HSEsol run on CAsH6F, sheet finished: computed minimum direct band gap = 5.782 eV
HSE06@PBE run on Pb2ZrHfO6 [P4mm], at 7.5 GPa finished: computed minimum direct band gap = 3.643 eV
vdW-DF-cx run on trigonal Zn5MgSe3Te3 [No. 156], shear strain of +1.12% between the [11-20] and [0001] directions finished: computed minimum direct band gap = 0.764 eV
GW (G0W0 from LDA) run on cubic strontium titanium trioxide [No. 221], (001) in-plane biaxial strain of +3%, no out-of-plane cell relaxation finished: computed minimum direct band gap = 3.545 eV [observed: unstrained SrTiO3 (cubic perovskite, Pm-3m): smallest direct gap 3.75 eV (Γ-Γ)]
GW (G0W0 from PBEsol) run on monoclinic AlSc3Y2N6 [No. 12] finished: computed minimum direct band gap = 1.843 eV
DFT-PBEsol run on orthorhombic CaCO3 (calcium carbonate) [No. 62], (001)-plane biaxial strain: +1.6% finished: computed minimum direct band gap = 4.813 eV
GW (G0W0 from PBE) run on orthorhombic SiGe [No. 40], uniaxial strain ε = +2% along [010] (remark: doubtful: the step to a band edge, which was taken from another method's bands, may not hold here) finished: computed minimum direct band gap = 0.961 eV
DFT-PBEsol run on rhombohedral GaScO3 [No. 155], using the InGaO3 cell parameters finished: computed minimum direct band gap = 3.057 eV
GW (G0W0 from PBE) run on hexagonal MoSeTe [No. 187], (0001)-plane biaxial strain: -2% (remark: doubtful) finished: computed minimum direct band gap = 1.099 eV
DFT-PBE run on Cs2FeCdGe6N6 [Fm-3m] finished: computed minimum direct band gap = 1.608 eV
DFT-PBE run on orthorhombic Cs5Cl3Br2 [No. 65] finished: computed minimum direct band gap = 4.905 eV
HSE06@PBE run on orthorhombic Al2SiO5 [No. 63] finished: computed minimum direct band gap = 7.540 eV [observed: Al2SiO5 (Pnma): band gap 9.1 eV (single crystal, XPS valence edge plus core-level electron energy loss onset)]
DFT-PBE run on monoclinic Al2CdMgSc2O8 [No. 6] finished: computed minimum direct band gap = 3.149 eV
HSE06@PBE run on orthorhombic AlInPSb [No. 25], uniaxial strain ε = -1% along [001] finished: computed minimum direct band gap = 0.894 eV
DFT-PBEsol run on hexagonal ZnCdK2P2 [No. 187] finished: computed minimum direct band gap = 0.216 eV
DFT (LDA) run on trigonal LaLi3PSb [No. 156], using the Li3LaPAs cell parameters (remark: doubtful: the gap is so narrow that the bands may be crossed or inverted) finished: computed minimum direct band gap = 0.739 eV
hybrid DFT (HSE06) run on MgCdPb2O4 [P4mm] finished: computed minimum direct band gap = 2.662 eV
HSEsol run on GeWTe3, sheet, on the lattice of GeCrTe3 (remark: doubtful: the step to a band edge, which was taken from another method's bands, may not hold here) finished: computed minimum direct band gap = 0.305 eV
DFT (LDA) run on cubic Ge5SiN8 [No. 216] finished: computed minimum direct band gap = 1.688 eV
AM05 run on Mg6S5Se [P3m1] finished: computed minimum direct band gap = 2.699 eV
MS2 run on ZnTe [P6222] finished: computed minimum direct band gap = 0.785 eV [observed: ZnTe (zincblende, F-43m): band gap 2.3 eV]
HSE06@PBE run on rhombohedral KNbO3 (potassium metaniobate) [No. 148] finished: computed minimum direct band gap = 6.110 eV
HSE06@PBE run on rhombohedral GaAl3O6 [No. 148], (0001)-plane biaxial strain: +2% finished: computed minimum direct band gap = 6.176 eV [observed: GaAl3O6 (alloy, R-3c): band gap 7.88 eV (film, XPS energy-loss onset)]
hybrid DFT (HSE06) run on Pb2ZrTiO6 [Pmm2], +1% biaxial strain in the (100) plane finished: computed minimum direct band gap = 3.600 eV
DFT-PBEsol run on GeSi3O8 [C2/m] finished: computed minimum direct band gap = 3.870 eV
DFT (r2SCAN) run on orthorhombic AlB3N4 [No. 44] finished: computed minimum direct band gap = 3.290 eV
DFT-PBE run on Sc5Al2N7 [C2/m] finished: computed minimum direct band gap = 1.292 eV
HSE06@PBE run on Mg2Cd4S3Se3 [P3m1] finished: computed minimum direct band gap = 1.858 eV
hybrid DFT (HSE06) run on tetragonal ZrCe3O8 [No. 123] finished: computed minimum direct band gap = 3.670 eV
PBE0@PBE run on rhombohedral Ta2LiNaO6 [No. 146] finished: computed minimum direct band gap = 5.912 eV
HSE06@PBE run on monoclinic NbTaO5 [No. 12] finished: computed minimum direct band gap = 3.720 eV
HSE06@PBE run on GaAsP2, sheet, uniaxial strain of -0.75% parallel to the shortest primitive vector finished: computed minimum direct band gap = 1.099 eV